First-principles data

Within rev-vdW-DF2, Ba₂B₁₀O₁₇ (space group P1̄) is found to have a mean atomic volume of 10.7 Å³/atom. When Ba2B10O17 (P-1) is measured, the volume is 10.64 Å³/atom (296 K, diffraction).

Within r2SCAN+D4, rock-salt CaTe (space group Fm-3m) is found to have a mean atomic volume of 32.1 Å³/atom. As measured, it has a volume of 31.93 Å³/atom (diffraction).

Within rev-vdW-DF2, CsCl-type GdRh is found to have a mean atomic volume of 20.3 Å³/atom. Experiment gives it a volume of 20.27 Å³/atom (diffraction).

Within AM05, Heusler Ru2TiSn (space group Fm-3m) is found to have a mean atomic volume of 15.0 Å³/atom.

Heusler Ni₂ZrAl was studied in RPBE, where its mean atomic volume equals 14.7 Å³/atom.

Within DFT (r2SCAN), zircon-type lutetium vanadate (space group I4₁/amd) is found to have a mean atomic volume of 12.8 Å³/atom. In the lab, it shows a volume of 12.80 Å³/atom (298 K, diffraction).

marcasite-type iron diselenide was studied in revTPSS, where its mean atomic volume equals 16.1 Å³/atom. In experiments on FeSe2 (Pnnm), the volume is 16.48 Å³/atom (50 K, diffraction).

Within r2SCANh, zinc blende gallium(III) antimonide (space group F4̄3m) is found to have a mean atomic volume of 28.6 Å³/atom.

B3 beryllium sulphide was studied in vdW-DF3-opt2, where its mean atomic volume equals 14.3 Å³/atom.

Pd2ZrGa (space group Fm-3m) was studied in rev-vdW-DF2, where its mean atomic volume equals 16.5 Å³/atom.

Within BLYP, Ag₃PO₄ (silver(I) phosphate) (space group P4̄3n) is found to have a mean atomic volume of 14.9 Å³/atom. When it is measured, the volume is 13.68 Å³/atom (diffraction).

Within DFT (LDA), CsGdCdSe₃ (space group Cmcm) is found to have a mean atomic volume of 29.4 Å³/atom. Experimentally, CsGdCdSe3 (Cmcm) has a volume of 31.48 Å³/atom (153 K, diffraction).

Ta (tantalum metal) (space group Im3̄m) was studied in r2SCAN+D4, where its mean atomic volume equals 18.0 Å³/atom. As measured, it has a volume of 18.06 Å³/atom (diffraction).

Within r2SCANh, monoclinic GeP (space group C2/m) is found to have a mean atomic volume of 22.9 Å³/atom. Measurements on it find a volume of 20.75 Å³/atom (90 K, diffraction).

perite PbBiO₂Cl was studied in revPBE, where its mean atomic volume equals 21.5 Å³/atom. In experiments on PbBiO2Cl (Cmcm), the volume is 19.49 Å³/atom (diffraction).

Within PET-OMat (a learned potential that was trained on PBE), at its own relaxed structure and not DFT's, L12-ordered Mn₃Ir is found to have a mean atomic volume of 12.6 Å³/atom.

Within r2SCAN-L, CsCl-type TlBr (space group Pm-3m) is found to have a mean atomic volume of 32.2 Å³/atom. When it is measured, the volume is 31.52 Å³/atom (diffraction).

roaldite (tetrairon mononitride) was studied in vdW-DF3-opt2, where its mean atomic volume equals 10.6 Å³/atom. In experiments on Fe4N (P-43m), the volume is 10.89 Å³/atom (diffraction).

Within DFT (LDA), rock salt cobalt monoxide (space group Fm3̄m) is found to have a mean atomic volume of 8.4 Å³/atom. In the lab, CoO (Fm-3m) shows a volume of 9.68 Å³/atom (diffraction).

Within r2SCAN+D4, CsVO₃ (caesium metavanadate) (space group Pbcm) is found to have a mean atomic volume of 19.1 Å³/atom. As measured, it has a volume of 19.11 Å³/atom (diffraction).

Within rVV10, FeV2O4 (space group Fd-3m) is found to have a mean atomic volume of 10.8 Å³/atom. Experimentally, FeV2O4 (Fd-3m) has a volume of 10.79 Å³/atom (diffraction).

Within DFT (r2SCAN), YbTe (space group Fm-3m) is found to have a mean atomic volume of 30.9 Å³/atom. When it is measured, the volume is 32.25 Å³/atom (diffraction).

K₃B₆O₁₀Cl (KBOC) (space group R3m) was studied in optB88-vdW, where its mean atomic volume equals 13.0 Å³/atom. As measured, it has a volume of 12.99 Å³/atom (296 K, diffraction).

chalcopyrite CuGaS2 (space group I-42d) was studied in revPBE, where its mean atomic volume equals 19.7 Å³/atom. In experiments on CuGaS2 (I-42d), the volume is 18.75 Å³/atom (diffraction).